Relaxed structures from a DFT study of Co on Si's site in ZrSiO4 (I41/amd)

They can include metastable forms and reference structures, such as a clean host or a free molecule. Learned potentials proposed many of the starting structures, and made any amorphous part.

A periodic cell (CoO64Si15Zr16, charge +1, net moment 2 μB), relaxed in DD-RSH-CAM with forces of up to 0.27 eV/Å left:
96
Lattice="6.6226 -6.6226 5.988 6.6226 6.6226 5.988 -6.6226 -6.6226 5.988" pbc="T T T"
O -1.194 -1.622 2.64
O 1.205 -1.633 2.651
Si 0.002 -1.644 3.734
Zr 3.352 1.655 3.796
O 3.327 -2.876 4.171
O 3.339 -0.455 4.17
O -0.004 -2.865 4.8
O -0.004 -0.45 4.826
Zr 0 -4.967 5.246
Si 3.323 -1.664 5.241
O -4.593 -4.964 5.722
O -2.141 -4.966 5.658
O 2.141 -4.969 5.658
O 4.594 -4.972 5.722
O 2.125 1.659 5.734
O 4.549 1.654 5.678
O 2.116 -1.657 6.314
O 4.541 -1.665 6.309
Zr 0 -1.667 6.715
Zr 6.622 -1.522 6.69
Zr 6.624 4.833 6.69
Si -3.334 -4.968 6.754
Si 3.335 -4.967 6.755
Si 3.345 1.656 6.769
O 6.635 -6.219 6.995
O 6.61 -3.716 6.995
O 0 -6.169 7.133
O 0.001 -3.766 7.133
O 6.623 0.464 7.166
O 6.623 2.846 7.166
O -3.335 -6.18 7.82
O 3.339 -6.175 7.825
O -3.338 -3.76 7.825
O 3.336 -3.754 7.82
O 3.359 0.445 7.838
O 3.364 2.868 7.837
Zr -3.306 -8.272 8.239
Zr 3.31 -8.271 8.237
Si 0 -4.967 8.215
Zr 3.307 -1.662 8.238
Si 6.623 1.655 8.256
Co 6.623 -4.967 8.403
O -1.207 -8.252 8.626
O 1.212 -8.247 8.626
O -1.211 -1.688 8.626
O 1.208 -1.683 8.626
O 5.418 -1.68 8.639
O 7.817 -1.69 8.628
O -1.2 -4.967 9.296
O 1.2 -4.968 9.296
O 5.419 1.655 9.325
O 7.827 1.656 9.325
O 5.307 -4.957 9.489
O 7.939 -4.978 9.489
Si 0.002 -8.26 9.692
Si -0.001 -1.675 9.692
Si 6.621 -1.668 9.722
Zr 3.332 1.656 9.727
Zr 9.914 1.655 9.727
Zr 3.272 -4.967 9.784
O 3.302 -9.494 10.155
O 3.291 -7.076 10.159
O 3.285 -2.857 10.158
O 9.956 -2.859 10.159
O 3.296 -0.437 10.159
O 9.945 -0.44 10.155
O 0.006 -9.47 10.745
O -0.005 -0.465 10.745
O -0.001 -7.049 10.78
O 0.002 -2.887 10.781
O 6.627 -2.863 10.814
O 6.627 -0.447 10.788
Zr 0 -11.59 11.062
Si 3.301 -8.286 11.229
Zr 0 -4.968 11.195
Si 3.301 -1.648 11.229
Si 9.945 -1.649 11.229
Zr 6.623 -4.967 11.304
O 2.074 -4.967 11.666
O 4.498 -4.972 11.722
O 2.082 -8.287 12.295
O 4.505 -8.283 12.307
O 4.508 -1.655 12.303
O 8.741 -1.651 12.307
O 2.082 -1.647 12.298
O 11.165 -1.647 12.295
Zr 6.624 -1.646 12.703
Si 3.278 -4.969 12.757
O 6.623 -6.185 13.145
O 6.623 -3.75 13.144
O 3.259 -6.18 13.826
O 3.264 -3.757 13.826
Zr 3.313 -8.287 14.225
Si 6.623 -4.967 14.195
O 5.408 -4.967 15.262
O 7.839 -4.967 15.263

A periodic cell (CoO64Si15Zr16, charge -1, net moment 4 μB), relaxed in DD-RSH-CAM with forces of up to 0.18 eV/Å left:
96
Lattice="6.6226 -6.6226 5.988 6.6226 6.6226 5.988 -6.6226 -6.6226 5.988" pbc="T T T"
O -1.208 -1.63 2.666
O 1.213 -1.633 2.671
Si 0 -1.649 3.737
Zr 3.295 1.656 3.792
O 3.311 -2.863 4.168
O 3.324 -0.451 4.168
O -0.001 -2.87 4.804
O -0.004 -0.467 4.841
Zr 0.001 -4.968 5.242
Si 3.312 -1.656 5.24
O -4.501 -4.964 5.639
O 4.503 -4.971 5.64
O -2.097 -4.967 5.675
O 2.098 -4.968 5.676
O 2.119 1.656 5.744
O 4.534 1.654 5.681
O 2.104 -1.656 6.311
O 4.517 -1.643 6.312
Si -3.318 -4.968 6.742
Si 3.319 -4.968 6.742
Zr 0 -1.66 6.725
Zr 6.622 -1.675 6.686
Zr 6.622 4.985 6.687
Si 3.341 1.655 6.774
O 6.633 -6.249 6.967
O 6.614 -3.686 6.967
O 0 -6.173 7.147
O 0 -3.762 7.146
O 6.623 0.448 7.165
O 6.623 2.862 7.165
O -3.335 -6.18 7.808
O 3.338 -6.176 7.813
O -3.338 -3.759 7.813
O 3.336 -3.755 7.808
O 3.347 0.443 7.842
O 3.349 2.869 7.841
Zr -3.319 -8.27 8.234
Zr 3.323 -8.267 8.233
Si 0.001 -4.967 8.232
Co 6.623 -4.968 8.235
Zr 3.319 -1.666 8.232
Si 6.623 1.655 8.236
O -1.212 -8.244 8.627
O 1.214 -8.242 8.628
O -1.213 -1.694 8.627
O 1.212 -1.691 8.627
O 5.41 -1.68 8.659
O 7.832 -1.683 8.654
O -1.207 -4.968 9.301
O 1.208 -4.967 9.302
O 5.418 1.655 9.322
O 7.828 1.655 9.321
O 5.341 -4.958 9.501
O 7.906 -4.977 9.501
Si 0.001 -8.249 9.694
Si 0 -1.686 9.694
Si 6.623 -1.664 9.725
Zr 3.314 1.656 9.744
Zr 9.931 1.654 9.746
Zr 3.329 -4.968 9.778
O 3.315 -9.483 10.153
O 3.302 -7.073 10.158
O 3.299 -2.861 10.155
O 9.944 -2.863 10.158
O 9.931 -0.451 10.153
O 3.312 -0.45 10.155
O 0.002 -9.471 10.724
O -0.001 -0.464 10.724
O 0 -7.056 10.787
O 0.001 -2.878 10.788
O 6.627 -2.846 10.829
O 6.623 -0.443 10.792
Zr 0 -11.59 11.212
Si 3.311 -8.279 11.228
Zr -0.001 -4.967 11.225
Zr 6.623 -4.968 11.244
Si 3.311 -1.656 11.228
Si 9.935 -1.656 11.228
O 2.089 -4.967 11.669
O 4.503 -4.969 11.731
O 2.105 -8.268 12.299
O 4.517 -8.282 12.303
O 2.107 -1.669 12.3
O 4.519 -1.656 12.3
O 8.729 -1.653 12.302
O 11.141 -1.666 12.298
Zr 6.624 -1.651 12.713
Si 3.282 -4.968 12.762
O 6.623 -6.184 13.158
O 6.623 -3.751 13.158
O 3.273 -6.18 13.829
O 3.276 -3.756 13.83
Zr 3.302 -8.29 14.222
Si 6.623 -4.967 14.221
O 5.407 -4.967 15.285
O 7.839 -4.967 15.285

A periodic cell (CoO64Si15Zr16, charge -2, net moment 3 μB), relaxed in DD-RSH-CAM with forces of up to 0.10 eV/Å left:
96
Lattice="6.6226 -6.6226 5.988 6.6226 6.6226 5.988 -6.6226 -6.6226 5.988" pbc="T T T"
O -1.214 -1.629 2.673
O 1.216 -1.629 2.674
Si 0 -1.647 3.733
Zr 3.256 1.655 3.817
O 3.31 -2.863 4.171
O 3.329 -0.456 4.168
O 0 -2.872 4.799
O 0 -0.477 4.847
Zr 0 -4.967 5.24
Si 3.311 -1.656 5.24
O -4.49 -4.967 5.632
O 4.491 -4.968 5.632
O -2.095 -4.967 5.681
O 2.096 -4.968 5.681
O 4.542 1.655 5.694
O 2.125 1.655 5.795
O 2.104 -1.658 6.309
O 4.512 -1.639 6.311
Si -3.32 -4.968 6.747
Si 3.321 -4.967 6.747
Zr 0 -1.657 6.719
Zr 6.623 -1.712 6.663
Zr 6.623 5.022 6.663
Si 3.358 1.655 6.794
O 6.624 -6.282 6.894
O 6.622 -3.653 6.894
O 0 -6.17 7.142
O 0.001 -3.765 7.142
O 6.623 0.445 7.17
O 6.623 2.866 7.17
O -3.338 -6.183 7.806
O 3.339 -6.182 7.807
O -3.339 -3.753 7.807
O 3.339 -3.752 7.806
O 3.367 0.439 7.857
O 3.367 2.871 7.856
Zr -3.328 -8.262 8.233
Zr 3.329 -8.262 8.234
Si 0 -4.967 8.235
Co 6.623 -4.967 8.234
Zr 3.328 -1.673 8.233
Si 6.623 1.655 8.233
O -1.216 -8.223 8.611
O 1.217 -8.223 8.611
O -1.216 -1.712 8.611
O 1.216 -1.712 8.611
O 5.408 -1.684 8.662
O 7.838 -1.684 8.661
O -1.21 -4.967 9.298
O 1.211 -4.967 9.298
O 5.42 1.655 9.326
O 7.826 1.655 9.326
O 5.308 -4.967 9.574
O 7.938 -4.968 9.574
Si 0 -8.233 9.674
Si 0 -1.702 9.674
Si 6.623 -1.665 9.721
Zr 3.313 1.655 9.749
Zr 9.933 1.655 9.749
Zr 3.368 -4.967 9.805
O 3.314 -9.486 10.158
O 3.295 -7.078 10.157
O 3.295 -2.856 10.156
O 9.951 -2.856 10.157
O 3.313 -0.449 10.159
O 9.932 -0.449 10.158
O 0 -9.465 10.673
O 0 -0.47 10.672
O 0 -7.048 10.774
O 0 -2.887 10.774
O 6.624 -2.836 10.835
O 6.623 -0.44 10.786
Zr 0 -11.59 11.227
Si 3.312 -8.279 11.228
Zr 0 -4.967 11.228
Zr 6.623 -4.968 11.229
Si 3.312 -1.656 11.228
Si 9.934 -1.656 11.228
O 2.081 -4.967 11.682
O 4.498 -4.967 11.783
O 2.111 -8.262 12.299
O 4.519 -8.281 12.297
O 2.111 -1.673 12.299
O 4.519 -1.654 12.297
O 8.727 -1.654 12.297
O 11.135 -1.672 12.299
Zr 6.623 -1.655 12.707
Si 3.266 -4.968 12.782
O 6.623 -6.192 13.167
O 6.623 -3.743 13.167
O 3.255 -6.184 13.845
O 3.256 -3.752 13.845
Zr 3.295 -8.295 14.222
Si 6.623 -4.967 14.222
O 5.398 -4.967 15.276
O 7.847 -4.967 15.276

A periodic cell (CoO64Si15Zr16, charge -3, net moment 2 μB), relaxed in DD-RSH-CAM:
96
Lattice="6.6226 -6.6226 5.988 6.6226 6.6226 5.988 -6.6226 -6.6226 5.988" pbc="T T T"
O -1.214 -1.628 2.678
O 1.211 -1.624 2.677
Si 0 -1.647 3.739
Zr 3.258 1.677 3.794
O 3.313 -2.863 4.175
O 3.332 -0.448 4.171
O 0.003 -2.879 4.794
O 0 -0.475 4.848
Zr 0 -4.968 5.24
Si 3.316 -1.652 5.24
O -4.492 -4.98 5.627
O 4.493 -4.968 5.631
O -2.097 -4.981 5.672
O 2.089 -4.965 5.686
O 4.545 1.655 5.693
O 2.119 1.661 5.801
O 2.105 -1.655 6.305
O 4.519 -1.635 6.308
Si -3.32 -5.005 6.745
Si 3.321 -4.968 6.74
Zr -0.015 -1.662 6.734
Zr 6.645 -1.71 6.686
Zr 6.629 5.024 6.665
Si 3.358 1.659 6.788
O 6.621 -6.282 6.896
O 6.601 -3.658 6.884
O -0.002 -6.175 7.146
O 0.012 -3.776 7.136
O 6.614 0.456 7.164
O 6.622 2.872 7.175
O -3.334 -6.241 7.777
O 3.34 -6.181 7.801
O -3.343 -3.847 7.835
O 3.343 -3.757 7.803
O 3.365 0.446 7.854
O 3.371 2.873 7.851
Zr -3.326 -8.263 8.241
Zr 3.33 -8.261 8.234
Si 0.004 -4.97 8.234
Co 6.631 -4.96 8.234
Zr 3.327 -1.672 8.226
Si 6.62 1.659 8.233
O -1.209 -8.225 8.613
O 1.218 -8.22 8.616
O -1.131 -1.724 8.59
O 1.266 -1.71 8.627
O 7.743 -1.689 8.633
O 5.349 -1.679 8.69
O -1.199 -4.976 9.304
O 1.217 -4.968 9.293
O 5.415 1.653 9.321
O 7.814 1.667 9.332
O 5.309 -4.97 9.572
O 7.933 -4.989 9.584
Si 0.004 -8.233 9.68
Si 0.037 -1.706 9.673
Si 6.586 -1.665 9.723
Zr 9.929 1.64 9.734
Zr 3.314 1.65 9.749
Zr 3.369 -4.961 9.803
O 3.312 -9.489 10.141
O 3.3 -7.075 10.143
O 3.292 -2.862 10.163
O 9.949 -2.873 10.206
O 3.308 -0.444 10.167
O 9.924 -0.426 10.208
O 0.007 -9.472 10.666
O 0.019 -0.474 10.679
O 0 -7.045 10.775
O 0.018 -2.888 10.781
O 6.61 -2.837 10.841
O 6.61 -0.442 10.795
Zr -0.003 -11.589 11.225
Si 3.316 -8.281 11.215
Zr 0 -4.968 11.228
Zr 6.625 -4.971 11.231
Si 3.311 -1.657 11.228
Si 9.932 -1.652 11.241
O 2.08 -4.95 11.675
O 4.494 -4.949 11.777
O 2.094 -8.264 12.249
O 4.542 -8.289 12.248
O 2.106 -1.676 12.292
O 4.523 -1.66 12.289
O 8.724 -1.656 12.315
O 11.138 -1.668 12.312
Zr 6.618 -1.653 12.707
Si 3.262 -4.931 12.782
O 6.628 -6.183 13.163
O 6.622 -3.738 13.174
O 3.258 -3.702 13.829
O 3.244 -6.099 13.866
Zr 3.294 -8.296 14.222
Si 6.625 -4.966 14.222
O 5.407 -4.963 15.281
O 7.852 -4.969 15.27

A periodic cell (CoO64Si15Zr16, charge +3, net moment 2 μB), relaxed in DD-RSH-CAM with forces of up to 0.15 eV/Å left:
96
Lattice="6.6226 -6.6226 5.988 6.6226 6.6226 5.988 -6.6226 -6.6226 5.988" pbc="T T T"
O 1.212 -1.615 2.634
O -1.193 -1.609 2.653
Si 0.018 -1.631 3.728
Zr 3.448 1.655 3.748
O 3.339 -2.864 4.173
O 3.324 -0.433 4.167
O 0.006 -2.838 4.808
O 0.071 -0.395 4.783
Zr -0.016 -4.967 5.232
Si 3.333 -1.651 5.241
O -2.149 -4.968 5.647
O -4.597 -4.968 5.712
O 2.149 -4.968 5.661
O 4.618 -4.967 5.749
O 2.155 1.655 5.665
O 4.559 1.655 5.661
O 2.13 -1.651 6.321
O 4.552 -1.648 6.31
Si -3.342 -4.968 6.74
Si 3.337 -4.968 6.75
Zr 0.019 -1.682 6.722
Zr 6.643 -1.509 6.69
Zr 6.643 4.82 6.69
Si 3.355 1.655 6.75
O 6.596 -6.244 7.021
O 6.599 -3.69 7.021
O -0.007 -6.168 7.115
O -0.007 -3.767 7.114
O 6.631 0.471 7.168
O 6.632 2.84 7.168
O -3.332 -6.166 7.828
O 3.366 -6.168 7.832
O -3.333 -3.769 7.828
O 3.367 -3.768 7.833
O 3.351 0.449 7.819
O 3.351 2.861 7.819
Zr -3.298 -8.254 8.235
Zr 3.322 -8.29 8.233
Si -0.006 -4.967 8.184
Zr 3.323 -1.645 8.233
Co 6.275 -4.966 8.307
Si 6.615 1.655 8.266
O -1.199 -8.247 8.626
O 1.221 -8.238 8.627
O -1.199 -1.689 8.626
O 1.221 -1.697 8.627
O 5.43 -1.704 8.64
O 7.835 -1.696 8.622
O -1.192 -4.967 9.283
O 1.183 -4.967 9.27
O 7.857 -4.968 9.333
O 5.41 1.655 9.329
O 7.82 1.655 9.338
Si 0.011 -8.26 9.696
Zr 3.179 -4.968 9.714
O 5.284 -4.967 9.664
Si 0.011 -1.675 9.695
Si 6.641 -1.681 9.716
Zr 3.331 1.655 9.726
Zr 9.906 1.655 9.777
O 3.31 -9.475 10.139
O 3.311 -0.46 10.139
O 3.312 -7.029 10.193
O 3.312 -2.907 10.193
O 9.947 -2.879 10.155
O 9.962 -0.448 10.161
O 0.009 -9.473 10.75
O 0.009 -0.462 10.75
O 0.01 -7.04 10.78
O 0.01 -2.894 10.78
O 6.694 -2.918 10.771
O 6.628 -0.474 10.796
Zr 0.027 -11.59 11.054
Si 3.316 -8.274 11.226
Zr -0.023 -4.967 11.202
Si 3.316 -1.661 11.226
Si 9.956 -1.662 11.229
Zr 6.74 -4.968 11.351
O 2.056 -4.967 11.65
O 4.5 -4.968 11.917
O 2.098 -8.291 12.293
O 4.525 -8.251 12.301
O 4.525 -1.684 12.301
O 8.752 -1.661 12.309
O 11.174 -1.664 12.298
O 2.098 -1.643 12.294
Zr 6.641 -1.63 12.71
Si 3.096 -4.967 12.854
O 6.627 -6.176 13.138
O 6.628 -3.758 13.138
O 3.195 -6.194 13.844
O 3.194 -3.741 13.844
Zr 3.325 -8.303 14.223
Si 6.607 -4.967 14.205
O 5.39 -4.967 15.266
O 7.832 -4.967 15.258

A periodic cell (CoO64Si15Zr16, charge +3, net moment 8 μB), relaxed in DD-RSH-CAM with forces of up to 0.17 eV/Å left:
96
Lattice="6.6226 -6.6226 5.988 6.6226 6.6226 5.988 -6.6226 -6.6226 5.988" pbc="T T T"
O 1.211 -1.62 2.636
O -1.196 -1.616 2.655
Si 0.016 -1.634 3.729
Zr 3.439 1.655 3.738
O 3.349 -2.87 4.177
O 3.32 -0.436 4.162
O 0.008 -2.842 4.808
O 0.067 -0.399 4.786
Zr -0.009 -4.967 5.232
Si 3.333 -1.652 5.24
O -2.132 -4.968 5.645
O 2.148 1.655 5.637
O -4.573 -4.968 5.692
O 2.178 -4.968 5.659
O 4.55 1.655 5.654
O 4.673 -4.967 5.817
O 2.129 -1.655 6.319
O 4.551 -1.644 6.31
Si -3.329 -4.968 6.733
Zr 0.02 -1.68 6.719
Zr 6.64 -1.511 6.692
Si 3.342 1.655 6.738
Zr 6.64 4.821 6.691
Si 3.35 -4.968 6.764
O 6.62 -6.255 7.039
O 6.62 -3.68 7.039
O -0.005 -6.168 7.115
O -0.005 -3.767 7.115
O 6.632 0.472 7.165
O 6.632 2.839 7.165
O -3.324 -6.164 7.823
O 3.363 -6.168 7.844
O -3.324 -3.771 7.823
O 3.363 -3.767 7.843
O 3.337 0.45 7.808
O 3.337 2.861 7.808
Zr -3.3 -8.253 8.236
Zr 3.321 -8.291 8.232
Si -0.012 -4.967 8.185
Zr 3.321 -1.644 8.232
Co 6.225 -4.967 8.292
Si 6.617 1.655 8.263
O -1.2 -8.25 8.626
O 1.219 -8.242 8.627
O -1.2 -1.685 8.626
O 1.22 -1.693 8.627
O 5.427 -1.697 8.643
O 7.834 -1.692 8.624
O -1.199 -4.967 9.283
O 1.174 -4.967 9.273
O 7.823 -4.967 9.261
O 5.412 1.655 9.324
O 7.824 1.655 9.336
Si 0.009 -8.262 9.696
Zr 3.17 -4.968 9.718
O 5.267 -4.967 9.686
Si 0.009 -1.673 9.696
Si 6.639 -1.678 9.717
Zr 3.337 1.655 9.718
Zr 9.908 1.655 9.773
O 3.312 -9.477 10.137
O 9.943 -2.876 10.15
O 3.312 -0.459 10.137
O 3.305 -7.031 10.195
O 3.306 -2.904 10.196
O 9.972 -0.442 10.165
O 0.011 -9.475 10.753
O 0.007 -7.041 10.779
O 0.007 -2.894 10.779
O 6.69 -2.913 10.774
O 0.011 -0.46 10.753
O 6.63 -0.47 10.796
Zr 0.055 -11.59 11.061
Si 3.314 -8.277 11.227
Zr -0.031 -4.967 11.202
Si 3.314 -1.659 11.227
Si 9.956 -1.66 11.228
Zr 6.725 -4.967 11.341
O 2.058 -4.967 11.646
O 4.511 -4.968 11.954
O 2.098 -8.294 12.296
O 4.524 -8.251 12.302
O 4.524 -1.684 12.302
O 8.751 -1.657 12.307
O 11.173 -1.668 12.298
O 2.098 -1.64 12.296
Zr 6.643 -1.632 12.707
Si 3.093 -4.967 12.856
O 6.627 -6.175 13.137
O 6.628 -3.759 13.137
O 3.189 -6.193 13.848
O 3.188 -3.741 13.849
Zr 3.323 -8.304 14.224
Si 6.605 -4.967 14.206
O 5.393 -4.967 15.275
O 7.834 -4.967 15.255

A periodic cell (CoO64Si15Zr16, charge +1, net moment 4 μB), relaxed in DD-RSH-CAM with forces of up to 0.17 eV/Å left:
96
Lattice="6.6226 -6.6226 5.988 6.6226 6.6226 5.988 -6.6226 -6.6226 5.988" pbc="T T T"
O -1.219 -1.626 2.654
O 1.199 -1.597 2.659
Si -0.014 -1.637 3.728
Zr 3.358 1.665 3.809
O 3.304 -2.857 4.158
O 3.337 -0.437 4.175
O 0.001 -2.841 4.811
O -0.049 -0.402 4.783
Zr 0.005 -4.971 5.241
Si 3.314 -1.653 5.237
O -2.124 -4.969 5.668
O 2.116 -4.963 5.668
O -4.561 -4.92 5.696
O 4.544 -4.929 5.673
O 4.548 1.662 5.69
O 2.133 1.663 5.773
O 4.526 -1.662 6.314
O 2.104 -1.642 6.308
Si 3.328 -4.964 6.744
Zr -0.01 -1.67 6.713
Zr 6.618 -1.533 6.701
Zr 6.614 4.926 6.668
Si -3.327 -4.954 6.751
Si 3.36 1.659 6.795
O 6.601 -6.283 6.913
O -0.009 -6.175 7.145
O -0.009 -3.768 7.132
O 6.64 -3.718 7.098
O 6.618 0.474 7.17
O 6.622 2.866 7.167
O -3.366 -6.166 7.822
O 3.317 -6.17 7.824
O 3.345 -3.767 7.836
O -3.339 -3.75 7.826
O 3.371 0.444 7.854
O 3.362 2.867 7.86
Zr -3.319 -8.272 8.233
Zr 3.308 -8.274 8.233
Co 6.856 -5.221 8.247
Si -0.023 -4.967 8.213
Zr 3.309 -1.653 8.234
Si 6.625 1.678 8.255
O -1.213 -8.261 8.645
O 1.205 -8.257 8.648
O -1.213 -1.708 8.606
O 1.212 -1.718 8.611
O 5.418 -1.685 8.636
O 7.824 -1.668 8.642
O -1.211 -4.965 9.301
O 1.182 -4.962 9.297
O 5.425 1.666 9.336
O 7.832 1.667 9.324
O 5.375 -4.995 9.363
O 7.936 -4.951 9.552
Si -0.005 -8.276 9.72
Si -0.003 -1.706 9.67
Si 6.619 -1.671 9.723
Zr 9.923 1.665 9.73
Zr 3.186 -4.963 9.766
Zr 3.325 1.665 9.755
O 3.303 -9.474 10.157
O 3.298 -7.05 10.157
O 3.317 -2.873 10.154
O 9.941 -2.857 10.158
O 3.296 -0.45 10.159
O 9.936 -0.438 10.153
O -0.005 -0.479 10.69
O -0.006 -9.477 10.792
O -0.005 -7.048 10.794
O -0.006 -2.894 10.775
O 6.589 -2.884 10.8
O 6.621 -0.459 10.799
Zr -0.014 -11.653 11.126
Si 3.3 -8.266 11.228
Zr -0.013 -4.956 11.23
Si 3.31 -1.66 11.23
Si 9.925 -1.648 11.227
Zr 6.685 -4.948 11.34
O 2.082 -4.962 11.661
O 4.512 -4.962 11.661
O 2.084 -8.267 12.298
O 4.507 -8.269 12.299
O 2.096 -1.681 12.293
O 8.715 -1.659 12.303
O 11.134 -1.666 12.295
O 4.514 -1.648 12.309
Si 3.312 -4.963 12.734
Zr 6.613 -1.641 12.727
O 6.636 -6.186 13.155
O 6.634 -3.754 13.166
O 3.291 -6.172 13.807
O 3.297 -3.756 13.81
Zr 3.306 -8.275 14.221
Si 6.631 -4.975 14.222
O 5.413 -4.977 15.28
O 7.84 -4.978 15.289

A periodic cell (CoO64Si15Zr16, net moment 1 μB), relaxed in DD-RSH-CAM with forces of up to 0.20 eV/Å left:
96
Lattice="6.6226 -6.6226 5.988 6.6226 6.6226 5.988 -6.6226 -6.6226 5.988" pbc="T T T"
O -1.204 -1.636 2.66
O 1.205 -1.636 2.661
Si 0 -1.657 3.743
Zr 3.325 1.646 3.763
O 3.308 -2.864 4.16
O 3.32 -0.45 4.166
O 0.001 -2.877 4.807
O 0 -0.473 4.843
Zr 0 -4.972 5.237
Si 3.313 -1.66 5.239
O -4.503 -4.97 5.637
O 4.504 -4.97 5.637
O -2.096 -4.972 5.67
O 2.098 -4.972 5.67
O 2.122 1.651 5.694
O 4.536 1.651 5.667
O 2.109 -1.665 6.318
O 4.525 -1.654 6.309
Si -3.316 -4.972 6.735
Si 3.317 -4.972 6.735
Zr 0 -1.667 6.731
Zr 6.624 -1.635 6.704
Zr 6.624 4.949 6.726
Si 3.332 1.651 6.753
O 6.624 -6.154 7.031
O 6.623 -3.752 6.987
O 0 -6.178 7.149
O 0.001 -3.764 7.151
O 6.623 0.448 7.16
O 6.623 2.864 7.162
O -3.334 -6.178 7.816
O 3.336 -6.178 7.816
O -3.337 -3.768 7.818
O 3.338 -3.768 7.818
O 3.334 0.44 7.824
O 3.335 2.862 7.824
Zr -3.313 -8.281 8.23
Zr 3.314 -8.281 8.232
Si 0 -4.971 8.226
Co 6.622 -4.922 8.232
Zr 3.314 -1.664 8.233
Si 6.623 1.654 8.238
O -1.211 -8.256 8.634
O 1.212 -8.256 8.634
O -1.21 -1.678 8.647
O 1.211 -1.678 8.647
O 5.419 -1.687 8.643
O 7.827 -1.687 8.643
O -1.208 -4.97 9.303
O 1.209 -4.97 9.303
O 5.416 1.652 9.313
O 7.831 1.652 9.313
O 5.415 -4.996 9.451
O 7.83 -4.998 9.45
Si 0.001 -8.256 9.704
Si 0.001 -1.673 9.72
Si 6.623 -1.666 9.726
Zr 3.319 1.65 9.736
Zr 9.928 1.651 9.735
Zr 3.297 -4.977 9.753
O 3.316 -9.487 10.147
O 3.315 -0.458 10.148
O 9.932 -0.458 10.148
O 3.304 -7.073 10.153
O 3.306 -2.875 10.154
O 9.94 -2.875 10.154
O 0 -9.466 10.758
O 0 -7.054 10.791
O 0 -2.878 10.804
O 6.623 -2.858 10.818
O 0 -0.466 10.786
O 6.623 -0.447 10.791
Zr 0.001 -11.586 11.18
Si 3.311 -8.282 11.226
Zr 0.001 -4.968 11.226
Si 3.308 -1.664 11.226
Si 9.938 -1.664 11.226
Zr 6.623 -4.981 11.266
O 2.088 -4.972 11.656
O 4.501 -4.971 11.683
O 2.099 -8.276 12.297
O 4.514 -8.288 12.306
O 2.097 -1.666 12.299
O 4.515 -1.658 12.302
O 8.732 -1.658 12.302
O 11.149 -1.666 12.299
Si 3.292 -4.971 12.741
Zr 6.623 -1.656 12.71
O 6.624 -6.187 13.156
O 6.624 -3.758 13.152
O 3.289 -6.184 13.812
O 3.289 -3.76 13.812
Zr 3.309 -8.287 14.221
Si 6.623 -4.97 14.218
O 5.409 -4.971 15.284
O 7.837 -4.971 15.284

A periodic cell (CoO64Si15Zr16, net moment 5 μB), relaxed in DD-RSH-CAM with forces of up to 0.13 eV/Å left:
96
Lattice="6.6226 -6.6226 5.988 6.6226 6.6226 5.988 -6.6226 -6.6226 5.988" pbc="T T T"
O -1.208 -1.649 2.662
O 1.209 -1.649 2.662
Si 0 -1.655 3.737
Zr 3.342 1.651 3.771
O 3.313 -2.866 4.164
O 3.321 -0.45 4.164
O 0.001 -2.868 4.811
O 0.001 -0.452 4.822
Zr 0 -4.971 5.237
Si 3.313 -1.658 5.238
O -4.519 -4.971 5.654
O -2.103 -4.971 5.665
O 2.105 -4.971 5.664
O 4.52 -4.971 5.654
O 2.114 1.652 5.698
O 4.533 1.652 5.672
O 2.105 -1.66 6.312
O 4.522 -1.651 6.311
Si -3.316 -4.971 6.739
Si 3.317 -4.971 6.738
Zr 0 -1.663 6.727
Zr 6.624 -1.629 6.704
Zr 6.623 4.933 6.705
Si 3.326 1.652 6.755
O 6.623 -3.703 7.049
O 0.001 -6.178 7.147
O 6.623 -6.238 7.051
O 0.001 -3.764 7.147
O 6.623 0.448 7.16
O 6.623 2.855 7.161
O -3.321 -6.179 7.814
O 3.322 -6.179 7.814
O -3.322 -3.763 7.814
O 3.323 -3.763 7.814
O 3.329 0.442 7.826
O 3.329 2.861 7.827
Zr -3.314 -8.28 8.231
Zr 3.315 -8.28 8.232
Si 0.001 -4.97 8.223
Co 6.623 -4.97 8.231
Zr 3.314 -1.662 8.232
Si 6.623 1.651 8.241
O -1.209 -8.264 8.637
O 1.21 -8.264 8.637
O -1.209 -1.677 8.637
O 1.21 -1.677 8.637
O 5.415 -1.67 8.65
O 7.831 -1.67 8.65
O -1.202 -4.971 9.303
O 1.203 -4.971 9.303
O 5.416 1.652 9.316
O 7.83 1.651 9.316
O 5.356 -4.972 9.413
O 7.89 -4.972 9.414
Si 0.001 -8.268 9.708
Si 0.001 -1.674 9.708
Si 6.623 -1.664 9.725
Zr 3.317 1.652 9.736
Zr 9.93 1.652 9.735
Zr 3.282 -4.971 9.76
O 3.311 -9.489 10.152
O 3.303 -7.072 10.152
O 3.303 -2.869 10.152
O 9.943 -2.869 10.152
O 3.312 -0.453 10.152
O 9.935 -0.453 10.152
O 0 -9.481 10.765
O 0 -7.062 10.791
O 0 -2.88 10.792
O 6.623 -2.869 10.808
O 0 -0.462 10.766
O 6.623 -0.453 10.8
Zr 0.001 -11.594 11.193
Si 3.31 -8.281 11.226
Zr 0.001 -4.971 11.227
Si 3.31 -1.661 11.226
Si 9.936 -1.661 11.226
Zr 6.623 -4.972 11.259
O 2.091 -4.971 11.66
O 4.51 -4.971 11.687
O 2.102 -8.274 12.299
O 4.518 -8.282 12.3
O 2.102 -1.668 12.299
O 4.519 -1.66 12.299
O 8.728 -1.66 12.3
O 11.144 -1.668 12.3
Si 3.298 -4.971 12.744
Zr 6.623 -1.656 12.716
O 6.623 -6.179 13.148
O 6.623 -3.762 13.147
O 3.294 -6.181 13.814
O 3.294 -3.761 13.814
Zr 3.309 -8.285 14.219
Si 6.623 -4.97 14.22
O 5.415 -4.971 15.293
O 7.832 -4.971 15.293
